DFT results

## Hg3Tc2O8 (space group P-1)
r2SCAN+rVV10 results
magnetic moment: 0.0 μB/atom

## KHgF₃ (space group No. 167)
r2SCAN results
magnetic moment: 0.0 μB/atom

## Rh2Pd (space group P-3m1)
PBEsol results
magnetic moment: 0.0 μB/atom

## Cr₂TiNbO₈ (space group No. 44), transition: Curie
PBE+U fit to orders, Monte Carlo results
Curie temperature by the fit to orders: 170 K

## lead metastannate (PbSnO₃) (space group No. 161)
HSE06 results
computed least direct gap: 3.61 eV
lab value: PbSnO3 (Fd-3m): band gap 2.8 eV (powder, UV-vis diffuse reflectance)

## BaMg2Cu2 (space group I4/mmm)
PBE results
bulk modulus: 37 GPa

## SrCdGe (space group No. 194), spin polarization neglected
r2SCAN results
bulk modulus: 44 GPa

## K4PdSn4 (space group P42/n)
PBE results
magnetic moment: 0.0 μB/atom

## YRe2B2 (space group Fddd), no spin
r2SCAN results
bulk modulus: 203 GPa

## Sr₂CuO₂Br₂ (space group No. 139)
r2SCAN results
density: 5.03 g/cm³
energy above competing phases: -28 meV/atom
cohesive energy: 4.45 eV/atom

## cubic perovskite rubidium manganese trifluoride
r2SCAN+U results
formation energy: -3.0 eV/atom

## Hg₇Al₂Br₈ (space group No. 2)
r2SCAN+D4 results
density: 6.37 g/cm³
energy above competing phases: 18 meV/atom

## CsLuO2 (space group P63/mmc)
HSE06 results
computed least direct gap: 4.46 eV

## KBaMnFe₃O₇ (space group No. 173)
r2SCAN+U results
computed band gap: 1.6 eV

## AlMoO₃ (space group No. 148)
r2SCAN results
largest atomic moment: 0.97 μB
magnetisation: 0.00 T
lead of parallel spins over the best other order: -61 meV per magnetic atom

## RbAuSe2 (space group Pmmm)
HSE06 results
magnetic moment: 0.0 μB/atom

## La2NBr2 (space group R-3m)
r2SCAN+rVV10 results
volume: 26 Å³/atom

## Chevrel-phase SrMo₆S₈
r2SCAN results
density: 5.25 g/cm³
energy above competing phases: -41 meV/atom
cohesive energy: 4.98 eV/atom
states at Fermi level: 0.33 per eV per atom

## Cs₂ThI₃Cl₃ (space group No. 4)
r2SCAN results
magnetic moment: 0.0 μB/atom

## SrCrF4 (space group P4/mmm)
r2SCAN+U results
volume: 16 Å³/atom
lab value: SrCrF4 (I4/mcm): volume 14.64 Å³/atom (diffraction)

## ordered NaBr₀.₅Cl₁.₅ (space group No. 12)
r2SCAN results
density: 2.49 g/cm³
energy above competing phases: 16 meV/atom
cohesive energy: 2.64 eV/atom

## BaRh₄P₄ (space group No. 65)
r2SCAN results
density: 5.66 g/cm³
energy above competing phases: 25 meV/atom
cohesive energy: 5.09 eV/atom
states at Fermi level: 0.32 per eV per atom

## MnCr₅O₁₆ (space group No. 14), element: Li
r2SCAN results
mean voltage of filling it with Li: 4.30 V
capacity on filling it with Li: 92 mAh/g

## sodium yttrium sulfide (NaYS₂) (space group No. 166), compare: mixture
LDA against the same mixture results
energy in LDA above the mixture of its competing phases: -102 meV per atom